At the PBEsol level, the (0001) surface of A-type Lu2O3 in P-3m1 (11.5 Å film) shows a calculated band gap of 3.52 eV. In the lab, bulk Lu2O3 (Ia-3) shows a band gap of 5.5 eV (optical edge). According to GW (G0W0 from PBEsol), Na3LiF4 in Pm-3m has a calculated band gap of 11.05 eV.